Computed values

crystal	space group	case	measured	theory	remark	result
Ge$_3$Si$_3$N$_8$	P$\bar{6}$	neutral $\mathrm{Si_{Ge}}$, 28-atom cell, from the pure elements	-	r2SCAN	doubtful: it includes the strain energy of another functional's geometry	ΔE$_f$ -2.6 eV
Si2CGe	I-42d	-	-	r²SCAN+D3(BJ)	-	isotropic shear modulus μ (Hill approximation) 108.8 GPa; isotropic Young's modulus in the Voigt–Reuss–Hill (VRH) scheme 259.4 GPa; elastic constant C$_{11}$ 251.1 GPa; elastic constant C$_{12}$ 81.31 GPa; elastic constant C$_{13}$ 91.16 GPa; elastic constant C$_{33}$ 233.3 GPa
SnSi$_7$C$_8$	F$\bar{4}$3m	neutral $\mathrm{V_{C}}$ (next to 3 Si and 1 Sn), 32-atom cell	-	LDA	-	average outward movement of the atoms coordinating the defect site -0.027 Å; maximum host-atom displacement 0.498 Å
CuNiAl intermetallic	I4mm	(100)-oriented surface, 5.9 Å film	-	PBEsol	doubtful	electronic density of states near the Fermi level (within about 0.2 eV) 0.507 states/eV per atom
cobalt hafnium zirconium silicide (Co$_4$HfZrSi$_4$)	P4/mmm	-	-	SCAN	doubtful: it includes the strain energy of another functional's geometry	E$_f$ -0.8 eV/atom
zinc-blende CdS	-	-	formation enthalpy = -147.6 kJ/mol (powder, 298 K, oxide melt drop solution calorimetry)	rSCAN	doubtful: it includes the strain energy of another functional's geometry	E$_f$ -0.8 eV/atom
iron zirconium silicide (Fe$_2$ZrSi$_2$)	I4/mmm	(100)-oriented surface, 5.7 Å film	-	PBEsol	doubtful	electronic density of states near the Fermi level (within about 0.2 eV) 1.073 states/eV per atom
titanium carbide (Ti$_2$C)	Fd$\bar{3}$m	-	-	PBE	-	electronic density of states near the Fermi level (within about 0.4 eV) 0.542 states/eV per atom